{"formula": "ZrSeS", "sg": "P-4m2", "xc": "DFT (PBEsol)", "mean atomic volume [Å^3/atom]": 23.9}
{"formula": "Ba2ScTaO6", "sg": "P4/mmm", "case": "-1% uniaxial deformation along [001]", "xc": "PBE0", "calculated band gap [eV]": 3.10, "lab value": "unstrained Ba2ScTaO6 (Fm-3m): band gap = 4.66 eV (powder, diffuse reflectance)"}
{"formula": "BaSmPt4", "sg": "F-43m", "xc": "DFT (PBEsol)", "mass density [g/cm³]": 15.08, "mean nearest-neighbour (NN) spacing [Å]": 2.901, "unit-cell edge length a [Å]": 7.777, "average distance from the Sm site to its 16 nearest neighbors [Å]": 3.259}
{"formula": "C2H6Hg", "sg": "P2_1/c", "xc": "rVV10", "effective mass of electrons [m0]": 0.79}
{"formula": "BeZnTe2", "sg": "Pm", "xc": "DFT (PBEsol)", "remark": "doubtful", "effective mass of electrons [m0]": 0.38}
{"formula": "Sc5Sb4Te", "sg": "I4/m", "xc": "DFT (PBEsol)", "compression modulus [GPa]": 72}
{"formula": "InGaAl2P2SbAs", "sg": "Cm", "case": "under biaxial strain of -3% in the (010) plane", "xc": "DFT (PBEsol)", "calculated band gap [eV]": 0.21}
{"formula": "CsGeN", "sg": "P4/nmm", "xc": "WC", "hole eff. mass (directional harmonic avg.) [m0]": 2.218}
{"formula": "BaV2PbO6", "sg": "P4/mmm", "xc": "SevenNet-l3i5 (machine-learned potential)", "mean atomic volume [Å^3/atom]": 12.5}
{"formula": "Ti3MoCo2", "sg": "P-3m1", "xc": "DFT (r2SCAN)", "density of states within about 0.4 eV of the Fermi energy [states/eV per atom]": 0.526, "spin polarization P close to the Fermi level [%]": 24.02, "highest spin magnetic moment among all atomic sites [Bohr magnetons]": 1.179}
{"formula": "TaAs", "sg": "I4_1md", "xc": "DFT (PBEsol)", "remark": "without LO-TO splitting", "highest optical phonon frequency at Γ [cm^-1]": 260, "lab value": "highest zone-centre phonon = 261 cm⁻¹ (at room temperature, by polarised Raman scattering, on a single crystal)"}
{"formula": "γ-Ti3O5", "case": "-3.6% uniaxial deformation along [100]", "xc": "PET-MAD-S 1.6 (machine-learned potential)", "mean atomic volume [Å^3/atom]": 10.4, "lab value": "unstrained Ti3O5 (C2/c): volume = 10.68 Å³/atom (300 K, diffraction)"}
{"formula": "monoclinic Y2O3", "xc": "GLLB-SC", "effective mass of electrons [m0]": 1.15}
{"formula": "SeO2", "sg": "Pmc2_1", "case": "at 4 GPa", "xc": "HSE06+D3", "mean atomic volume [Å^3/atom]": 12.9, "lab value": "SeO2 (P42/mbc) at ambient pressure: volume = 14.65 Å³/atom (173 K, diffraction)"}
{"formula": "BaCuTiH6", "sg": "F-43m", "case": "-1% uniaxial deformation along [111]", "xc": "DFT (PBEsol)", "density of states within about 0.2 eV of the Fermi energy [states/eV per atom]": 0.766, "spin polarization P close to the Fermi level [%]": 89.89, "highest spin magnetic moment among all atomic sites [Bohr magnetons]": 0.817, "elastic strain energy [meV per atom]": -0.864, "uniaxial stress (+ tensile, − compressive) [GPa]": 0.158}
{"formula": "CdSbI", "sg": "P2_1/m", "xc": "r2SCAN+D3(BJ)", "remark": "doubtful", "effective mass of electrons [m0]": 0.17}
{"formula": "Ta2VFe3", "sg": "P6_3/mmc", "xc": "AM05", "remark": "doubtful: it includes the strain energy of another functional's geometry", "enthalpy of formation [eV/atom]": -0.24}
{"formula": "IrCu5Al", "sg": "R3m", "xc": "DFT (PBEsol)", "mean atomic volume [Å^3/atom]": 12.4}
{"formula": "SrIr2In9", "sg": "P6/mmm", "case": "-1.2% biaxial strain in the (11-20) plane", "xc": "DFT (r2SCAN)", "density of states within about 0.4 eV of the Fermi energy [states/eV per atom]": 0.254, "elastic strain energy [meV per atom]": 2.453, "average in-plane stress (tensile positive) [GPa]": -1.301}
{"formula": "Mg5PrY2", "sg": "I4/mmm", "xc": "MS-B86bl", "remark": "doubtful: it includes the strain energy of another functional's geometry", "enthalpy of formation [eV/atom]": -0.11}
{"formula": "C3H5NTe2", "sg": "P-1", "xc": "DFT (r2SCAN)", "remark": "doubtful", "effective mass of electrons [m0]": 1.17}
{"formula": "Mg2Cu4SiGeS6Se2", "sg": "Cm", "xc": "DFT (r2SCAN)", "hole eff. mass (directional harmonic avg.) [m0]": 0.578}
{"formula": "MoCl4", "sg": "Cmmm", "xc": "DFT-LDA", "calculated band gap [eV]": 0.00}
{"formula": "PtCo3Ni", "sg": "R3m", "xc": "hybrid DFT (HSE06)", "remark": "doubtful: the cell isn't fully relaxed", "enthalpy of formation [eV/atom]": -0.18}